DFT results

| crystal | symmetry | functional | result | measured |
|---|---|---|---|---|
| Hg2GeSe4 | I-4 | r²SCANh | optical permittivity ε_opt 8.32; min. optical phonon freq. (Γ point) 36 1/cm; highest Γ-point phonon frequency including LO–TO splitting 294 1/cm | - |
| CaBi2Te4 | R-3m | DFT (r2SCAN) | optical permittivity ε_opt 13.87 | - |
| scheelite-type calcium molybdate | - | PBE0 | optical permittivity ε_opt 3.50; min. optical phonon freq. (Γ point) 115 1/cm; highest Γ-point phonon frequency including LO–TO splitting 944 1/cm | - |
| Nd3GaO6 | Cmc21 | r²SCANh | optical permittivity ε_opt 3.83; min. optical phonon freq. (Γ point) 71 1/cm; highest Γ-point phonon frequency including LO–TO splitting 670 1/cm | - |
| SnSi2O6 | C2/c | DFT (r2SCAN) | optical permittivity ε_opt 2.90; min. optical phonon freq. (Γ point) 127 1/cm; highest Γ-point phonon frequency including LO–TO splitting 1208 1/cm; mean polar phonon frequency 269 1/cm | - |
| DyO(NO3) | Pcca | r²SCANh | optical permittivity ε_opt 3.12; min. optical phonon freq. (Γ point) 39 1/cm; highest Γ-point phonon frequency including LO–TO splitting 1715 1/cm | - |
| ScGaO3 | P63cm | DFT (r2SCAN) | optical permittivity ε_opt 4.17; min. optical phonon freq. (Γ point) 115 1/cm; highest Γ-point phonon frequency including LO–TO splitting 734 1/cm | - |
| Cd3BeTe4 | P-43m | HSEsol | optical permittivity ε_opt 7.21; min. optical phonon freq. (Γ point) 40 1/cm; highest Γ-point phonon frequency including LO–TO splitting 422 1/cm | - |
| potassium thioantimonate (K3SbS4) | I-43m | DFT (r2SCAN) | optical permittivity ε_opt 3.80 | - |
| Na2CuAs | Cmcm | HSEsol | optical permittivity ε_opt 8.09; min. optical phonon freq. (Γ point) 96 1/cm; highest Γ-point phonon frequency including LO–TO splitting 309 1/cm | - |
| TlBiO3 | R3c | r²SCANh | optical permittivity ε_opt 5.82; min. optical phonon freq. (Γ point) 77 1/cm; highest Γ-point phonon frequency including LO–TO splitting 563 1/cm | - |
| Ba2ErSbO6 | Fm-3m | r²SCAN0 | optical permittivity ε_opt 3.64; min. optical phonon freq. (Γ point) 72 1/cm; highest Γ-point phonon frequency including LO–TO splitting 802 1/cm | - |
| BaB2S4 | Cc | r²SCANh | optical permittivity ε_opt 4.40; min. optical phonon freq. (Γ point) 63 1/cm; highest Γ-point phonon frequency including LO–TO splitting 928 1/cm | - |
| MgMo2O7 | Pa-3 | r²SCAN+U | optical permittivity ε_opt 2.74; min. optical phonon freq. 48 1/cm; highest Γ-point phonon frequency including LO–TO splitting 1015 1/cm; refractive index for light polarised along the slowest principal axis 1.66; largest principal value of Z*(Mo) 4.23 e | - |
| Hf2TiO6 | P42/mnm | r²SCAN0 | optical permittivity ε_opt 4.43; min. optical phonon freq. (Γ point) 73 1/cm; highest Γ-point phonon frequency including LO–TO splitting 835 1/cm | - |
| Cu2ZnSiSe2S2 | C2 | DFT (r2SCAN) | optical permittivity ε_opt 7.48 | - |
| La3AlO6 | Cmc21 | r²SCANh | optical permittivity ε_opt 3.69; min. optical phonon freq. (Γ point) 67 1/cm; highest Γ-point phonon frequency including LO–TO splitting 768 1/cm | - |
| Ba4Nb2WO12 | R3m | r²SCANh | optical permittivity ε_opt 4.39; min. optical phonon freq. (Γ point) 61 1/cm; highest Γ-point phonon frequency including LO–TO splitting 896 1/cm | - |
| tetragonal silver indium sulfide | - | HSEsol | optical permittivity ε_opt 6.05; min. optical phonon freq. (Γ point) 38 1/cm; highest Γ-point phonon frequency including LO–TO splitting 359 1/cm | - |
| ordered Mg0.25Cd0.75Te | Amm2 | r²SCANh | optical permittivity ε_opt 6.39; min. optical phonon freq. (Γ point) 30 1/cm; highest Γ-point phonon frequency including LO–TO splitting 262 1/cm | - |
| Sr2GaSbO6 | I4/m | DFT (r2SCAN) | optical permittivity ε_opt 4.00; min. optical phonon freq. (Γ point) 35 1/cm; highest Γ-point phonon frequency including LO–TO splitting 778 1/cm | - |
| Rb2CdSnS4 | I-42m | HSEsol | optical permittivity ε_opt 4.35; min. optical phonon freq. (Γ point) 59 1/cm; highest Γ-point phonon frequency including LO–TO splitting 381 1/cm | - |
| GeSiSe3 | C2/m | DFT (r2SCAN) | optical permittivity ε_opt 7.20 | - |
| BiSbTeSe2 | R3m | DFT (r2SCAN) | optical permittivity ε_opt 20.99 | BiSbTeSe2 (alloy, R-3m): electronic permittivity = 35 (in the basal plane, infrared reflectance and interference fringes) |
| Li4TeO5 | P-1 | r²SCANh | optical permittivity ε_opt 3.10; min. optical phonon freq. (Γ point) 82 1/cm; highest Γ-point phonon frequency including LO–TO splitting 817 1/cm | - |
| Ti3GeO8 | Cmmm | r²SCANh | optical permittivity ε_opt 5.73; min. optical phonon freq. (Γ point) -93 1/cm; highest Γ-point phonon frequency including LO–TO splitting 836 1/cm | - |
| KGe2V3O9 | P63/mmc | HSE06, on the structure from r²SCAN+U | optical permittivity ε_opt 3.38 | - |
| BaY2(SeO3)4 | P-1 | r²SCANh | optical permittivity ε_opt 2.95; min. optical phonon freq. (Γ point) 29 1/cm; highest Γ-point phonon frequency including LO–TO splitting 903 1/cm | - |
| CaYO2(O2) | Cm | HSE06, on the structure from r²SCAN | optical permittivity ε_opt 3.20 | - |
| CaY2O4 | Fd-3m | DFT (r2SCAN) | optical permittivity ε_opt 3.47; min. optical phonon freq. (Γ point) 94 1/cm; highest Γ-point phonon frequency including LO–TO splitting 588 1/cm | - |
| Ba2Zr7O16 | R-3 | DFT (r2SCAN) | optical permittivity ε_opt 4.60; min. optical phonon freq. 96 1/cm; highest Γ-point phonon frequency including LO–TO splitting 758 1/cm | - |
| perovskite LuGaO3 | Pnma | r²SCANh | optical permittivity ε_opt 4.03; min. optical phonon freq. (Γ point) 80 1/cm; highest Γ-point phonon frequency including LO–TO splitting 690 1/cm | - |